Calculated properties

## monoclinic Cu6AgNi (space group P2/m), at 7.5 gigapascals
EAM (force field) results
volume: 11.9 Å³ per atom

## hexagonal Ta6HfP4 (space group P-6m2)
DFT-PBEsol results
remark: doubtful: the cell is unstable against strain in DFT
elastic constant C11: 59.41 GPa
elastic constant C12: 480.5 GPa
elastic constant C13: 151.0 GPa
elastic constant C33: 313.4 GPa
elastic constant C44: 101.9 GPa

## orthorhombic Ru2W3Ta3 (space group Immm)
MACE-MPA-0 (machine-learned potential) results
shear modulus (Hill average): 93.49 GPa
Young's modulus (Hill average): 252.5 GPa
Poisson's ratio (Hill average): 0.350
longitudinal speed of sound in a polycrystal: 4.943 km/s
transverse speed of sound in a polycrystal: 2.372 km/s
elastic Debye temperature: 313.9 K

## monoclinic AlSb (space group Cm)
DFT-HSE06 results
remark: doubtful
density of states within about 0.2 eV of the Fermi level: 0.262 states/eV per atom

## monoclinic Co6Ru (space group C2/m), under biaxial strain of +1% in the (100) plane
DFT-PBEsol results
density of states within about 0.2 eV of the Fermi level: 1.459 states/eV per atom
spin polarisation near the Fermi level: -29.31 %
largest spin moment on one atom: 1.717 μB
mean in-plane stress, positive in tension: 3.129 GPa

## monoclinic C4Cl6 (space group C2/m), at 3 gigapascals
DFT (LDA) results
remark: doubtful
electron effective mass: 1.17 electron masses

## D03 GaMn3, under biaxial strain of +3% in the (111) plane, other dimensions fixed
r2SCAN-L results
magnetic moment: 0.00 μB per atom
measured: GaMn3 (cubic D0_3, Fm-3m): saturation moment per atom = 0.133 μB (film, 300 K, on V-buffered MgO, possible atomic disorder)

## hexagonal Zr3YN4 (space group P63/mmc)
PET-OMAD-S (machine-learned potential) results
volume: 12.3 Å³ per atom

## rhombohedral InGa2AgSc4 (space group R-3m)
DFT-r2SCAN results
volume: 20.1 Å³ per atom

## rhombohedral SnCdPb2Te4 (space group R3m), at 1.5 gigapascals
DFT-HSE06 results
theoretical band gap: 0.45 eV

## monoclinic Zr2Sn2Se7Te (space group Pm)
vdW-DF results
remark: doubtful: it includes the strain energy of another functional's geometry
formation energy: -0.77 eV per atom

## tetragonal AuIr3Y4 (space group P4/mmm), under uniaxial strain of +3% in the [100] direction, other dimensions fixed
DFT-PBEsol results
remark: doubtful
density of states within about 0.2 eV of the Fermi level: 0.476 states/eV per atom

## tetragonal MgCaRb2Sb2 (space group P-4m2)
DFT-r2SCAN results
theoretical band gap: 1.63 eV

## tetragonal Co8Fe (space group I4/mmm), +2% strain applied along the [110] axis
DFT-PBEsol results
mean transverse strain: -0.698 %

## cubic FeCaSrRaS6 (space group F-43m), ferromagnetic
optB88-vdW results
magnetic moment: 0.30 μB per atom

## SrY2H8 (space group P4/mmm)
mBEEF results
theoretical smallest direct gap: 0.371 eV

## monoclinic W2MnMgO8 (space group P2), ferromagnetic alignment
B1WC results
magnetic moment: 0.42 μB per atom

## CaSn2S3 (space group P-3m1)
DFT-PBEsol results
electron effective mass: 0.19 electron masses

## tetragonal Ni2PdCu3Fe6 (space group P4/mmm)
DFT-PBEsol results
formation energy: 0.08 eV per atom

## monoclinic MnNb2Se4 (space group C2/m), ferromagnetic
DFT-HSE06 results
magnetic moment: 0.61 μB per atom

## C15 Ir2La
DFT-PBEsol results
volume: 18.6 Å³ per atom
measured: volume = 18.92 Å³/atom (diffraction)

## monoclinic CoLiNaS2 (space group Cm)
r2SCAN+rVV10 results
hole mass (harmonic mean over directions): 1.282 m_e
largest spin moment on one atom: 2.367 μB

## wurtzite MgTe (space group P63mc), -4.5% strain applied along the [11-20] axis
DFT-HSE06 results
theoretical smallest direct gap: 3.127 eV
hole mass (harmonic mean over directions): 0.494 m_e
energy relative to the unstrained cell: 8.581 meV/atom
uniaxial stress, positive in tension: -1.832 GPa
measured: unstrained MgTe (β, wurtzite, P63mc): band gap = 3.49 eV (direct)

## NaGaTe2 (space group P-4m2), -1% biaxial strain in the (001) plane
DFT-HSE06 results
onset of strong absorption (10 per μm): 3.080 eV
reflectance at 589 nm: 20.44 %
refractive index at 589 nm: 2.640
extinction coefficient at 589 nm: 0.157
refractive index at 193 nm: 2.147
extinction coefficient at 193 nm: 1.944

## orthorhombic LiPt (space group Pmmn)
DFT-PBEsol results
density of states within about 0.2 eV of the Fermi level: 0.559 states/eV per atom
mean Fermi velocity: 4.453 10⁵ m/s

## C6H6In2Br2Se4 (space group P-1), at 1 GPa
r2SCAN+D3(BJ) results
remark: doubtful
hole mass (harmonic mean over directions): 2.848 m_e

## hexagonal FeMn3 (space group P63/mmc)
PET-OMat-S (machine-learned potential) results
formation energy: -0.03 eV per atom

## LaAlS3 (space group R-3c), -1.5% uniaxial strain along [1-100]
MN15 results
remark: doubtful: the cells may differ in a second way, such as a distortion that only some of them made, so their differences needn't come from the stated change
theoretical band gap: 4.08 eV

## ScPO4 (space group Cmcm)
DFT-PBEsol results
remark: doubtful
hole mass (harmonic mean over directions): 1.790 m_e

## orthorhombic CoLa2N3 (space group Immm)
DFT-r2SCAN results
magnetic moment: 0.35 μB per atom

## CuHf2Sb3 (space group P-4m2)
DFT-r2SCAN results
volume: 21.7 Å³ per atom
measured: volume = 22.03 Å³/atom (diffraction)

## orthorhombic NiPdSrSi5 (space group Imm2), cell parameters taken from SrPdNiGa5
DFT-r2SCAN results
density of states within about 0.2 eV of the Fermi level: 0.335 states/eV per atom